Calculated properties

PBE+D3(BJ) predicts that 2H-WSSe (space group P63mc) has a lattice constant a of 3.216 Å, a lattice constant c of 12.43 Å, a density of 8.795 g/cm³ and a mean distance to the nearest neighbour of 2.452 Å. PBE predicts that rock-salt ScS has a lattice constant a of 5.222 Å, a density of 3.593 g/cm³ and a mean distance to the nearest neighbour of 2.611 Å. When it is measured, a = 5.165 Å (NaCl type) and the density is 3.66 g/cm³ (NaCl type, 298 K). r2SCAN gives CrMoO6 (space group Imma, no. 74) (at 4.5 GPa) a lattice constant a of 7.127 Å, a lattice constant b of 7.155 Å, a lattice constant c of 8.164 Å, a density of 3.892 g/cm³, a mean distance to the nearest neighbour of 1.723 Å and a mean distance from the Cr site to its 5 nearest neighbours of 1.760 Å. PBEsol predicts that Nb3CN2 (space group P-3m1, no. 164) has a lattice constant a of 3.113 Å, a lattice constant c of 15.24 Å, a density of 8.271 g/cm³ and a mean distance to the nearest neighbour of 2.190 Å. PBE predicts that In3P2Sb (space group F222) has a lattice constant a of 6.179 Å, a lattice constant b of 6.181 Å, a lattice constant c of 18.58 Å, a density of 4.945 g/cm³ and a mean distance to the nearest neighbour of 2.648 Å. PBEsol predicts that PdZnAl6 (space group Pmmm, no. 47) (-2% uniaxial strain along [100]) has a lattice constant a of 2.803 Å, a lattice constant b of 5.640 Å, a lattice constant c of 7.760 Å, a density of 4.516 g/cm³, a mean distance to the nearest neighbour of 2.710 Å and a shortest distance from Pd to its first shell of neighbours of 2.676 Å. PBEsol predicts that rutile SnO2 (space group P4_2/mnm, no. 136) (started as rutile) has a lattice constant a of 4.769 Å, a lattice constant c of 3.212 Å, a density of 6.851 g/cm³, a mean distance to the nearest neighbour of 2.066 Å and a shortest distance from Sn to another atom of 2.066 Å. In experiments on it, a = 4.737, c = 3.186 Å (diffraction) and the density is 6950 kg/m³ (tetragonal, 293 K). PBE+D3(BJ) predicts that Hf3ZrS8 (space group C2/m, no. 12) (+1.5% biaxial strain in the (100) plane) has a lattice constant a of 23.70 Å, a lattice constant b of 3.665 Å, a lattice constant c of 6.339 Å, a density of 5.528 g/cm³, a mean distance to the nearest neighbour of 2.548 Å and a shortest distance from S to its first shell of neighbours of 2.543 Å. PBE+U predicts that K2Mn4O9 (space group P4_2/m, no. 84) has a lattice constant a of 5.803 Å and a lattice constant c of 14.20 Å. PBE+D3(BJ) gives Hf3TiS8 (space group P2/m) (+0.75% biaxial strain in the (001) plane) a lattice constant a of 6.184 Å, a lattice constant b of 3.575 Å, a lattice constant c of 11.36 Å, a density of 5.550 g/cm³, a mean distance to the nearest neighbour of 2.498 Å and a shortest distance from Hf to its first shell of neighbours of 2.529 Å. PBEsol predicts that PtNiSn (space group P63/mmc) (at 10 GPa) has a lattice constant a of 4.282 Å, a lattice constant c of 5.401 Å, a density of 14.42 g/cm³, a mean distance to the nearest neighbour of 2.548 Å and a mean distance from the Sn site to its 3 nearest neighbours of 2.472 Å. PBEsol gives Sn3SiO8 (space group P2, no. 3) (+3% uniaxial strain along [100]) a lattice constant a of 4.724 Å, a lattice constant b of 5.527 Å, a lattice constant c of 5.022 Å, a density of 6.491 g/cm³, a mean distance to the nearest neighbour of 1.905 Å and a shortest distance from O to its first shell of neighbours of 1.793 Å.